Computed values

Formula  Symmetry  Theory  Result  measured
sphalerite-type cadmium telluride  -  HSE06  calculated direct gap E_g^dir 1.57 eV  band gap = 1.5 eV (bulk)
Mo4Cu2O13  P-1  HSE06  calculated direct gap E_g^dir 1.49 eV  -
Hf2ScLi4N5  P2_1/m  HSE06  calculated direct gap E_g^dir 2.02 eV; calculated SOC-corrected band gap 1.97 eV  -
Cu2CdSiSe4  P-42m  HSE06  calculated direct gap E_g^dir 1.46 eV  -
Ra2Ba2O7  Pmma  r2SCANh  calculated direct gap E_g^dir 3.87 eV; density 6.69 g/cm³; energy above the lowest-energy combination of other phases 21 meV atom⁻¹  -
Sn3PtPb2O12  Cmmm  r2SCAN+rVV10  calculated direct gap E_g^dir 0.39 eV  -
Pa3CsO2N4  C2/c  r2SCAN+rVV10  calculated direct gap E_g^dir 1.75 eV  -
BiZn7O3F13  P-1  r2SCAN+rVV10  calculated direct gap E_g^dir 1.12 eV  -
antimony(V) oxide  C2/c  HSE06  calculated direct gap E_g^dir 2.82 eV; calculated SOC-corrected band gap 2.82 eV; density 6.17 g/cm³; energy above the lowest-energy combination of other phases 29 meV atom⁻¹  density = 6.7 g/cm³; Sb2O5 (phase not stated): band gap = 3.0 eV (anodic passive film on the metal)
Mg11TlSe4S8  P1  r2SCANh  calculated direct gap E_g^dir 1.04 eV; calculated SOC-corrected band gap 0.92 eV; density 2.96 g/cm³; energy above the lowest-energy combination of other phases 75 meV atom⁻¹  -
ZrCuKSe3  Cmcm  PBEsol  calculated direct gap E_g^dir 0.15 eV; calculated SOC-corrected band gap 0.11 eV  band gap = 0.9 eV (powder, diffuse reflectance)
HAs3O8  P1  HSE06  calculated direct gap E_g^dir 4.62 eV  -